Calculated properties

WMoC (space group P3m1, #156) was studied in DFT (PBEsol), where its formation energy from the elements equals -0.09 eV atom⁻¹.
Zr6AlSiC4 (space group P-6m2) was studied in DFT (PBEsol), where its atomic volume equals 15.2 Å³/atom.
Within DFT (r2SCAN), In3BSb2P2 (space group Cmm2, #35) (at 3 GPa) (remark: doubtful) is found to have an average DOS within approximately ±0.2 eV of the Fermi level of 0.049 states/eV per atom.
Within r2SCAN+D3(BJ), Hg2SO4 (mercurous sulphate) (space group P2/c, #13) (-1% biaxial strain in the (001) plane) is found to have a CBM effective mass of 0.39 mₑ.
Within DFT (r2SCAN), InGaP2 (space group Pmn21) (remark: without LO-TO splitting) is found to have a highest Γ-point phonon frequency of 369 1/cm. As measured, InGaP2 (alloy, F-43m) has a highest zone-centre phonon of 372 cm⁻¹ (infrared transmission).
Within DFT (PBEsol), perovskite gadolinium scandium oxide (+0.8% uniaxial strain along [010]) is found to have a hole effective mass (harmonic mean over directions) of 1.049 mₑ, a maximum site-projected spin moment of 6.782 μ_B, an E(ε) − E(0) of 0.350 meV atom⁻¹ and a uniaxial stress (tension positive) of 1.388 GPa.
Within DFT (r2SCAN), TaW2MoP4 (space group Pmm2) (+3% uniaxial strain along [100]) is found to have a calculated electronic band gap of 0.00 eV.
Within DFT (PBEsol), YNi2Si2 (space group I4/mmm) (+1% uniaxial strain along [001]) is found to have a lattice parameter a of 3.912 Å, a lattice constant c of 9.537 Å, a mass per unit volume of 5.971 g/cm^3, an average nearest-neighbor distance ⟨dNN⟩ of 2.429 Å, a min. Y–1NN distance of 3.020 Å and a maximum distance from Y to its first-shell neighbors of 3.084 Å. In experiments on unstrained YNi2Si2 (I4/mmm), a = 3.955, c = 9.568 Å (powder, X-ray diffraction).
Within PBE+U, BaAgCoF6 (space group Cc, #9) is found to have a formation energy from the elements of -2.68 eV atom⁻¹.
Ag3AuI4 (space group P3m1, #156) (-1% biaxial strain in the (0001) plane) was studied in r2SCAN+rVV10, where its calculated electronic band gap equals 1.26 eV.
Within DFT (PBEsol), ordered Sn0.2Si0.8 (space group R3m, #160) (-2.4% biaxial strain in the (0001) plane) is found to have an E(ε) − E(0) of 13.67 meV atom⁻¹ and an average in-plane stress (tensile positive) of -4.121 GPa.
ScFe6Ge6 (space group P6/mmm, #191) (+0.75% shear strain between [1-100] and [11-20]) was studied in DFT (PBE), where its average DOS within approximately ±0.4 eV of the Fermi level equals 0.792 states/eV per atom, its spin polarisation of the electronic states near the Fermi level equals -21.69 %, its maximum site-projected spin moment equals 1.897 μ_B, its E(ε) − E(0) equals 0.186 meV atom⁻¹ and its shear stress τ equals 0.562 GPa. In experiments on unstrained ScFe6Ge6 (P6/mmm), the ordered moment is 1.52 μB (for Fe, 2 K, powder neutron diffraction).